With r2SCAN meta-GGA, we obtain for SrZn2Sn2 (space group P21/m) a cell volume per atom of 24 Å3/atom.

Calculations on AuZn₂Sn (space group P4/mmm, #123) (in the AuZn₂Ag lattice) with GGA-PBEsol yield a theoretical bandgap of 0.0 eV.

Calculations on KNaMnH₆ (space group F4̄3m, #216) with TASK yield a largest local spin magnetic moment μ_spin of 3.379 Bohr magnetons.

Calculations on Pb2FeBiO6 (space group Fm-3m) with r2SCAN meta-GGA (remark: doubtful) yield an average nearest-neighbor distance of 2.175 angstrom.

With SevenNet-l3i5 (machine-learned potential), we obtain for HfRuGe (space group Pnma, #62) ((100) biaxial strain, ε = +1%) a cell volume per atom of 17 Å3/atom.

With GGA-PBEsol, we obtain for Li₂SrNb₂O₇ (space group I4/mmm, #139) ((001) biaxial strain, ε = +1%) a theoretical direct band gap of 1.960 eV.

When Ni (Fm-3m) is measured, the volume is 10.94 Å³/atom (diffraction). Calculations on Ni (space group Pm-3n) with rSCAN yield a cell volume per atom of 11 Å3/atom.

With HSE06+D3(BJ), we obtain for NbW₃S₄Se₄ (space group Imm2, #44) (under uniaxial strain of +2% in the [001] direction) a theoretical bandgap of 0.0 eV.

Calculations on Mg₃Y₃PtAuAl (space group P6̄, #174) with GGA-PBEsol (remark: doubtful) yield an electronic density of states near the Fermi level (within about 0.2 eV) of 0.820 states/eV per atom.

With DFT-LDA, we obtain for Fe₆GaTl (space group P4/mmm, #123) ((001) biaxial strain, ε = +0.75%) an electronic density of states near the Fermi level (within about 0.2 eV) of 0.561 states/eV per atom, a spin polarization around the Fermi energy of -18.05 %, a largest local spin magnetic moment μ_spin of 2.418 Bohr magnetons, a MAE (positive for easy axis) of 0.040 meV/atom, a magnetocrystalline anisotropy energy per unit volume (positive values favor an easy axis) of 0.531 MJ/m³ and an orbital magnetic moment of the most magnetic element of 0.071 Bohr magnetons.

With PET-OMat-S (machine-learned potential), we obtain for Lu₄Sb₃Se (space group Pmm2, #25) a cell volume per atom of 28 Å3/atom.

With r2SCAN+rVV10, we obtain for Na₂OsCl₆ (space group R3̄, #148) ((0001) biaxial strain, ε = -1%) a largest local spin magnetic moment μ_spin of 1.339 Bohr magnetons, a ΔE vs. the undeformed cell of 0.681 meV/atom and a mean in-plane stress σ_∥ (positive = tensile) of -0.480 GPa.

Calculations on manganese disulphide (space group P3̄m1, #164) ((0001) biaxial strain, ε = +3.6%) with DFT-LDA yield an orbital magnetic moment of the most magnetic element of 0.005 Bohr magnetons, a ΔE vs. the undeformed cell of 13.89 meV/atom and a mean in-plane stress σ_∥ (positive = tensile) of 4.513 GPa.

With EAM (force field), we obtain for AuCu₂Al (space group P2₁/m, #11) a cell volume per atom of 15 Å3/atom.

Calculations on TaTi3 (space group I4/mmm) with GGA-PBEsol yield a cell volume per atom of 17 Å3/atom.

With MVS, we obtain for ordered Zn₀.₈₇₅Hg₀.₁₂₅Se₀.₈₇₅Te₀.₁₂₅ (space group P3m1, #156) (under uniaxial strain of +1% in the [0001] direction) a theoretical direct band gap of 1.436 eV.